DFT results

r2SCAN+rVV10 run on SnAuTh (P6_3mc, No. 186) finished: density ρ = 12.22 g/cm3, E_hull (compound itself excluded from the hull) = 8 meV atom⁻¹, atomization energy per atom = 5.26 eV atom⁻¹, density of states at the Fermi level = 0.46 per eV per atom
Our DFT code (LDA) run on 1:1:1 F/I/OLi-terminated Ge(111) surface (ε = −2%) finished: E_grafting = -0.783 eV per site, IE = 4.45 eV
VASP (PBE) run on Pd/Rh(100) (T = 418 K, F = 0.02 ML/s) finished: E_diff (terrace) = 0.694 eV, log₁₀ of the island density N in cm⁻² = 12.13, uncovered seed fraction at 1 ML = 9.40 %, fraction exchanged into the seed = 0.0 %
r2SCAN+rVV10 run on RaSrSbH (P4/nmm), (001) surface finished: surface formation energy = 0.35 J/m^2
r²SCAN run on orthorhombic strontium plumbate (Pnma, No. 62) finished: volume = 14.8 A^3/atom [expt.: volume = 14.54 Å³/atom (diffraction)]
PET-MAD corrected by r2SCAN, by classical dynamics run on PbKF3 (R3c, No. 161), element: F, temperature: 800, vacancies: 0 finished: base-10 logarithm of the fluorine tracer diffusion coefficient (or its upper limit) in the pristine crystal at 800 K from molecular dynamics using a DFT-corrected interatomic potential = -4.89 cm²/s, log₁₀ σ_F (ionic, 800 K, perfect crystal, value or upper limit) = 0.02 log₁₀ of S/cm, E_a for F diffusion (perfect lattice, DFT-corrected MLIP-MD) = 0.26 eV
Our DFT code (LDA, charged gate) run on H|Si2Ge4|H with 8×10¹² holes per cm² finished: electric-field-induced change in E_g = -181 meV
r²SCAN run on LaThPbSb (P4/mmm) finished: magnetic moment per atom = 0.00 Bohr magnetons per atom
r²SCAN run on Ag4Pd9Ba4H2 (R-3m, No. 166), without spin polarization finished: density ρ = 8.36 g/cm3, atomization energy per atom = 3.66 eV atom⁻¹, density of states at the Fermi level = 0.25 per eV per atom
r²SCAN run on yttrium oxycarbonate (Y2O2(CO3)) (Cmcm, No. 63) finished: density ρ = 4.62 g/cm3, E_hull (compound itself excluded from the hull) = 32 meV atom⁻¹, atomization energy per atom = 6.82 eV atom⁻¹
r²SCAN run on Li3Te2(102) slab (P4/nmm, No. 129) finished: surface formation energy = 0.20 J/m^2
vdW-DF-cx run on barium hydride fluoride (BaHF) (P-62m, No. 189) finished: volume = 18.0 A^3/atom
r2SCAN+rVV10 run on boron nitride (BN) (Fmm2, No. 42), (010) face finished: ionization potential = 5.90 eV
r²SCAN run on Ni3Nb4Si4 (Pm, No. 6) finished: calculated energy band gap = 0.00 eV
r²SCAN run on thorium monosulfide (ThS) (Fm-3m, No. 225) finished: E_f = -2.04 eV atom⁻¹ [expt.: formation enthalpy = -94.5 kcal/mol (single crystal, 298 K)]
r²SCAN run on Zr2Hf(10-11) slab (P6/mmm, No. 191) finished: surface formation energy = 1.94 J/m^2
r²SCAN run on ZrMgAs2 (I4_1/amd, No. 141) finished: calculated energy band gap = 0.00 eV
r²SCAN run on Cu4Tm3Ge4 (Immm, No. 71) (remark: 4f moments left out) finished: magnetic moment per atom = 0.00 Bohr magnetons per atom
r²SCAN run on tungsten triboride (WB3) (P-3m1, No. 164) finished: magnetic moment per atom = 0.00 Bohr magnetons per atom
GGA-PBE run on RhCe (Pm-3m, No. 221) finished: density ρ = 9.50 g/cm3, E_hull (compound itself excluded from the hull) = 114 meV atom⁻¹, atomization energy per atom = 5.68 eV atom⁻¹, density of states at the Fermi level = 2.75 per eV per atom
a learned potential, on slabs that it relaxed and DFT didn't run on samarium fluoride (SmF3) (P-3c1, No. 165) finished: area-weighted surface energy of the Wulff shape (MLIP-relaxed slabs, no DFT relaxation) = 0.76 J/m^2, fractional contribution of the dominant facet family to the Wulff surface area, using MLFF-relaxed rather than DFT-relaxed slabs = 50 %, flatness of the Wulff construction from slabs optimized with a machine-learned interatomic potential and not with DFT = 1.02, Wulff shape elongation (MLIP-relaxed slabs, no DFT relaxation) = 1, Wulff particle sphericity Ψ (surface slabs relaxed by a machine-learning force field, not DFT) = 0.90
r2SCAN+rVV10 run on MgCa2O2Br2 (I4/mmm, No. 139) finished: calculated energy band gap = 4.52 eV
r²SCAN run on AlCoFeSi (F-43m, No. 216) finished: maximum local moment m_max = 0.65 μB, saturation magnetisation μ_0M_s = 0.00 T, absolute DOS spin polarization at E_F = 0.0 %, ferromagnetic stabilization energy relative to the lowest competing magnetic order = -19 meV per magnetic atom
r²SCAN run on Sn2InPt2 (P6_3mc, No. 186) finished: E_f = -0.55 eV atom⁻¹